Computed values

CsCaH3 [Pm-3m], +2% biaxial strain in the (111) plane by LDA => cell parameter a 4.514 Å, calculated density 3.179 g/cm3, average nearest-neighbour interatomic distance 2.438 Å, minimum distance from H to its nearest neighbors 2.257 Å, first-shell H bond distance (max.) 2.257 Å, strain perpendicular to the (111) plane -0.966 % [expt.: unstrained CsCaH3 (Pm-3m): a = 4.617 Å (powder diffraction)]
LaNiGa2 [Cmmm], at 12 GPa by r2SCAN => cell parameter a 4.083 Å, lattice constant b 17.09 Å, lattice parameter c 4.064 Å, calculated density 7.896 g/cm3, average nearest-neighbour interatomic distance 2.547 Å, minimum distance from La to its nearest neighbors 3.109 Å
Pt8GeSi3 [P2/m] by PBEsol => cell parameter a 4.102 Å, lattice constant b 5.572 Å, lattice parameter c 8.202 Å, calculated density 15.26 g/cm3, average nearest-neighbour interatomic distance 2.457 Å, conventional unit-cell parameter β 94.51 degrees
TiNiGe [Pnma] by PBEsol => cell parameter a 6.180 Å, lattice constant b 3.707 Å, lattice parameter c 7.076 Å, calculated density 7.343 g/cm3, average nearest-neighbour interatomic distance 2.424 Å [expt.: a = 6.244, b = 3.747, c = 7.147 Å (powder, experimental cell quoted from ICSD 53862, on the paper's own axes), density = 7.11 g/cm³ (NiTiSi type, 293 K, X-ray density, X-ray diffraction)]
CuNi3In2 [P-6m2], +1% biaxial strain in the (0001) plane by PBEsol => cell parameter a 5.136 Å, lattice parameter c 4.093 Å, calculated density 8.333 g/cm3, average nearest-neighbour interatomic distance 2.497 Å, minimum distance from In to its nearest neighbors 2.567 Å, first-shell In bond distance (max.) 2.569 Å
Dy2Mn14In3 [R-3] by PBE => cell parameter a 8.826 Å, lattice parameter c 13.57 Å
FeCu3Co4Mn4Ni4 [I4mm], at 2.5 GPa by PBE => cell parameter a 5.741 Å, lattice parameter c 11.07 Å, calculated density 8.530 g/cm3, average nearest-neighbour interatomic distance 2.436 Å, minimum distance from Co to its nearest neighbors 2.409 Å, first-shell Co bond distance (max.) 2.917 Å
In3AsSb2 [I-4m2] by LDA => cell parameter a 4.478 Å, lattice parameter c 18.89 Å, calculated density 5.812 g/cm3, average nearest-neighbour interatomic distance 2.718 Å
gray tin (Sn), at 2 GPa by PBEsol => cell parameter a 6.445 Å, calculated density 5.890 g/cm3, average nearest-neighbour interatomic distance 2.791 Å, minimum distance from Sn to its nearest neighbors 2.791 Å, first-shell Sn bond distance (max.) 2.791 Å, volumetric strain -4.260 % [expt.: Sn (gray tin, diamond type, Fd-3m) at ambient pressure: density = 5.8 g/cm³; Sn (α, diamond, Fd-3m) at ambient pressure: a = 6.491 Å (298 K)]
HfVSe4 [P-3m1], -1% biaxial strain in the (0001) plane by PBE+D3(BJ) => cell parameter a 3.522 Å, lattice parameter c 23.70 Å, calculated density 7.113 g/cm3, average nearest-neighbour interatomic distance 2.573 Å, minimum distance from Hf to its nearest neighbors 2.631 Å, first-shell Hf bond distance (max.) 2.633 Å
ordered Ta0.5Nb0.5MoAl6 [Pmmm], -3% biaxial strain in the (001) plane by r2SCAN => cell parameter a 3.677 Å, lattice constant b 7.430 Å, lattice parameter c 8.527 Å, calculated density 5.627 g/cm3, average nearest-neighbour interatomic distance 2.607 Å, minimum distance from Mo to its nearest neighbors 2.578 Å
ordered In0.5Ga0.5Se [I222] by r2SCAN => cell parameter a 6.559 Å, lattice constant b 7.941 Å, lattice parameter c 8.023 Å, calculated density 5.444 g/cm3, average nearest-neighbour interatomic distance 2.670 Å, minimum distance from Ga to its nearest neighbors 2.438 Å
ordered Sr0.5Ba0.5HfO3 [P4/mmm] by PBE => cell parameter a 4.170 Å, lattice parameter c 8.339 Å, calculated density 7.764 g/cm3, average nearest-neighbour interatomic distance 2.248 Å, minimum distance from Ba to its nearest neighbors 2.948 Å, first-shell Ba bond distance (max.) 2.989 Å
YScAlN3 [Cm], +1% uniaxial strain along [010] by r2SCAN => cell parameter a 16.51 Å, lattice constant b 3.218 Å, lattice parameter c 5.506 Å, calculated density 4.875 g/cm3, average nearest-neighbour interatomic distance 2.191 Å, minimum distance from Al to its nearest neighbors 2.084 Å
FePO4 [Cmcm] by PBE => cell parameter a 5.307 Å, lattice constant b 7.921 Å, lattice parameter c 6.452 Å, calculated density 3.694 g/cm3, average nearest-neighbour interatomic distance 1.610 Å [expt.: a = 5.231, b = 7.774, c = 6.333 Å (neutron powder diffraction, on the paper's own axes), density = 3.86 g/cm³ (ε, orthorhombic, CrVO4 type, 298 K, average of several determinations, X-ray crystal structure)]
Ni6MgAlC2 [P4/mmm], at 15 GPa by PBE => cell parameter a 3.705 Å, lattice parameter c 7.438 Å, calculated density 6.951 g/cm3, average nearest-neighbour interatomic distance 1.996 Å, minimum distance from Al to its nearest neighbors 2.536 Å, first-shell Al bond distance (max.) 2.620 Å
ordered In0.6Al0.2Ga0.2As [Cm], -0.5% uniaxial strain along [010] by PBEsol => cell parameter a 21.71 Å, lattice constant b 4.161 Å, lattice parameter c 5.934 Å, calculated density 5.253 g/cm3, average nearest-neighbour interatomic distance 2.507 Å, minimum distance from Al to its nearest neighbors 2.453 Å
WReS2Se2 [P3m1] by r2SCAN+D3(BJ) => cell parameter a 3.232 Å, lattice parameter c 12.63 Å, calculated density 8.602 g/cm3, average nearest-neighbour interatomic distance 2.438 Å
ordered In0.75Al0.25P0.5As0.5 [R3m], -0.75% uniaxial strain along [1-100] by PBE => cell parameter a 4.191 Å, lattice parameter c 41.35 Å, calculated density 4.595 g/cm3, average nearest-neighbour interatomic distance 2.543 Å, minimum distance from In to its nearest neighbors 2.571 Å, first-shell In bond distance (max.) 2.683 Å
LaTaSe4 [Cmc21], at 1 GPa by r2SCAN => cell parameter a 5.036 Å, lattice constant b 17.58 Å, lattice parameter c 7.070 Å, calculated density 6.746 g/cm3, average nearest-neighbour interatomic distance 2.587 Å, minimum distance from Ta to its nearest neighbors 2.402 Å
Ba2Mn6O13 [C2/m] by PBE+U => cell parameter a 15.05 Å, lattice constant b 4.030 Å, lattice parameter c 8.892 Å, conventional unit-cell parameter β 98.60 degrees
Eu2MgB2O6 [R-3m] by PBE+U => cell parameter a 5.234 Å, lattice parameter c 16.27 Å
Ba2TiPbO6 [P4/mmm], at 15 GPa by PBE => cell parameter a 4.065 Å, lattice parameter c 8.077 Å, calculated density 7.784 g/cm3, average nearest-neighbour interatomic distance 2.141 Å, minimum distance from O to its nearest neighbors 1.884 Å, first-shell O bond distance (max.) 2.033 Å
NdCo10Si2 [P4/nmm] by PBE => cell parameter a 8.335 Å, lattice parameter c 4.592 Å
Heusler FeCo2Ge [Fm-3m] by PBEsol (remark: doubtful) => cell parameter a 5.648 Å, average nearest-neighbour interatomic distance 2.446 Å [expt.: a = 5.738 Å (Heusler)]
TaNb2WC2 [P3m1], -3% biaxial strain in the (0001) plane by PBE => cell parameter a 3.024 Å, lattice parameter c 19.91 Å, calculated density 12.10 g/cm3, average nearest-neighbour interatomic distance 2.149 Å, minimum distance from W to its nearest neighbors 2.118 Å, first-shell W bond distance (max.) 2.119 Å
ordered WS1.5Te0.5 [Pmc21], -1.2% uniaxial strain along [100] by PBE+D3(BJ) => cell parameter a 3.200 Å, lattice constant b 5.580 Å, lattice parameter c 12.83 Å, calculated density 8.576 g/cm3, average nearest-neighbour interatomic distance 2.457 Å, minimum distance from S to its nearest neighbors 2.404 Å
ordered Cd0.5Mg0.5S0.5Te0.5 [R3m] by PBE => cell parameter a 4.349 Å, lattice parameter c 21.57 Å, calculated density 4.179 g/cm3, average nearest-neighbour interatomic distance 2.627 Å, minimum distance from S to its nearest neighbors 2.572 Å, first-shell S bond distance (max.) 2.578 Å
YCoP [P63/mmc] by PBE => cell parameter a 3.836 Å, lattice parameter c 15.95 Å
WVS4 [P-6m2] by PBE+D3(BJ) => cell parameter a 3.147 Å, lattice parameter c 11.86 Å, calculated density 5.926 g/cm3, average nearest-neighbour interatomic distance 2.374 Å, minimum distance from S to its nearest neighbors 2.343 Å, first-shell S bond distance (max.) 2.405 Å
FeB-type HfSi [Pnma] by PBEsol => cell parameter a 6.840 Å, lattice constant b 3.766 Å, lattice parameter c 5.210 Å, calculated density 10.22 g/cm3, average nearest-neighbour interatomic distance 2.573 Å, minimum distance from Si to its nearest neighbors 2.456 Å [expt.: a = 6.889, b = 3.772, c = 5.223 Å (diffraction, on the paper's own axes), density = 10.27 g/cm³ (FeB type)]
ScIn2AlO6 [Cm], -1% biaxial strain in the (010) plane by LDA => cell parameter a 11.36 Å, lattice constant b 3.130 Å, lattice parameter c 6.547 Å, calculated density 5.863 g/cm3, average nearest-neighbour interatomic distance 1.952 Å, minimum distance from Sc to its nearest neighbors 1.910 Å